{"compound": "Hf2CGe", "space_group": "R3m", "method": "MACE-MPA-0 (machine-learned potential)", "atomic volume [Å^3/atom]": 16}
{"compound": "α-SnS", "space_group": "Pnma", "system": "at 1.5 GPa", "method": "GGA-PBEsol", "atomic volume [Å^3/atom]": 23, "experiment": "SnS (Pnma) at ambient pressure: volume 24.54 Å³/atom (diffraction)"}